{"compound": "Hg1 Pb1 Se1 Te1", "space_group": "P6₃mc", "system": "2D sheet, 2L", "method": "PET-OMAD-S+D3(BJ) (machine-learned potential)", "cleaving energy [J/m²]": 0.5}
{"compound": "Ba2LaNbO6", "space_group": "C2/m", "system": "neutral La vacancy, 40-atom cell", "method": "r2SCAN", "average displacement of first-nearest-neighbor atoms away from the defect site [Å]": -0.027, "maximum atomic displacement in the host lattice [Å]": 0.408}
{"compound": "F4 Mg1 Zn1", "space_group": "Cmmm", "method": "PBE0@PBE", "calculated smallest direct gap [eV]": 8.255}
{"compound": "Ge3 Si1(112̄0)", "space_group": "R3m", "system": "9.8-Å-thick slab passivated with hydrogen", "method": "PBEsol+D3(BJ)-ATM", "conduction band minimum below the vacuum level [eV]": 3.4}
{"compound": "ScPdZn", "space_group": "Cmcm", "system": "(100) surface, 6.4 Å film", "method": "PBEsol", "work function φ [eV]": 4.0}
{"compound": "Hf1 Ir2 O8 W1", "space_group": "Pmmm", "method": "PBEsol", "calculated band gap [eV]": 0.0}
{"compound": "AgCuAl3", "space_group": "P3m1", "system": "(11-20) surface, 4.2 Å film", "method": "PBE+D3(BJ)", "remark": "doubtful", "near-Fermi-level density of states (DOS, window half-width ≈ 0.2 eV) [states/eV per atom]": 0.343}
{"compound": "TaNbP2", "space_group": "Cm", "system": "neutral P vacancy (site 6 of 6), 36-atom cell", "method": "r2SCAN", "average displacement of first-nearest-neighbor atoms away from the defect site [Å]": 0.016, "maximum atomic displacement in the host lattice [Å]": 0.053}
{"compound": "TiO₂ (titanium dioxide)", "space_group": "Pnma", "system": "(001) facet, t_film = 18.0 Å", "method": "r2SCAN", "conduction band minimum below the vacuum level [eV]": 3.9, "experimental value": "TiO2 (rutile, P42/mnm): electron affinity 4 eV (single crystal, derived from Au barrier height, assuming effective mass 9 m0, Au Schottky barrier)"}
{"compound": "ZrS₂ (zirconium disulfide)", "space_group": "Pca2₁", "method": "LDA", "effective mass of electrons [mₑ]": 0.82}
{"compound": "H2 Mg2 O3", "space_group": "P3̄m1", "system": "2D sheet, 2L", "method": "PBE+D3(BJ)", "calculated band gap [eV]": 2.8}
{"compound": "chalcopyrite copper indium diselenide", "method": "PET-MAD-S 1.6 (machine-learned potential)", "mean atomic volume [Å3/atom]": 25, "experimental value": "volume 24.24 Å³/atom (diffraction)"}
{"compound": "Sc4AlInN6", "space_group": "C2/m", "system": "(010) surface, 9.4 Å film", "method": "CHGNet 0.3.0 (machine-learned potential)", "E_surf [J/m²]": 1.2}
{"compound": "Hf1 Mo1 S4 Se4 W2", "space_group": "Pm", "method": "PBE+D3(BJ)", "mean atomic volume [Å3/atom]": 19}
{"compound": "TaN", "system": "(10-10) film, about 8 Å thick, with V for the outermost Ta", "method": "PBEsol", "near-Fermi-level density of states (DOS, window half-width ≈ 0.2 eV) [states/eV per atom]": 0.607, "spin polarization near the Fermi level [%]": 55.88, "maximum site-projected spin moment [μB]": 1.320}
{"compound": "Si2 Ti1 Zr1", "space_group": "Pmn2₁", "method": "optB88-vdW", "remark": "doubtful: it includes the strain energy of another functional's geometry", "enthalpy of formation [eV/atom]": -0.8}
{"compound": "Fe2 Ni1 Ru1", "space_group": "P4/mmm", "method": "r2SCAN", "maximum site-projected spin moment [μB]": 3.031}
{"compound": "wurtzite SiGe", "method": "PBE0@PBE", "calculated smallest direct gap [eV]": 1.579}
{"compound": "Co1 Mg3 O8 Si2", "space_group": "Pmc2₁", "method": "WC", "magnetic moment [μB per atom]": 0.2}
{"compound": "MgSb2", "space_group": "P21/m", "system": "(010) surface, 4.0 Å film", "method": "PBE", "remark": "doubtful: it includes the strain energy of another functional's geometry", "E_surf [J/m²]": 0.4}
{"compound": "Hg1 Te2 Zn1(112̄0)", "space_group": "P3m1", "system": "t_film = 9.0 Å", "method": "PBEsol", "remark": "doubtful: it includes the strain energy of another functional's geometry", "E_surf [J/m²]": 0.2}
{"compound": "Ga1 In1 N2(110)", "space_group": "I4̄2d", "system": "t_film = 3.4 Å", "method": "HSE06@PBE", "calculated band gap [eV]": 2.3, "experimental value": "In0.5Ga0.5N (alloy, wurtzite, P63mc): band gap 1.75 eV (film, 295 K, optical absorption)"}
{"compound": "InP (indium phosphide)", "system": "slab model of the (110) surface, thickness of about 8 Å, with substitution of the outermost P by N", "method": "HSE06@PBE", "calculated smallest direct gap [eV]": 0.403}
{"compound": "FeSe (iron selenide)", "space_group": "P6₃/mmc", "system": "As_Se, 12.5% As-doped", "method": "PBEsol", "unit-cell edge length a [Å]": 3.695, "unit cell dimension c [Å]": 4.869, "mean dopant–neighbour distance over the 6 closest atoms [Å]": 2.441, "volumetric strain based on volume per atom [%]": -1.646}